Calculated properties

SnSi4C5 (No. 156), +1.6% biaxial strain in (0001), no Poisson relaxation by DFT-PBEsol (remark: without LO-TO splitting) -> top zone-centre optical mode 893 cm^-1
TiO2 (P3221) by Buckingham (force field) -> average volume per atom 21.4 Å³ per atom; vs experiment: TiO2 (P42/mnm): volume 10.41 Å³/atom (diffraction)
Eu2CrMnBi4 (No. 44) by DFT-PBEsol -> net magnetic moment μ 0.04 μB/atom
WMo3S6Se2 (No. 156) by DFT-PBE -> calculated band gap 0.42 eV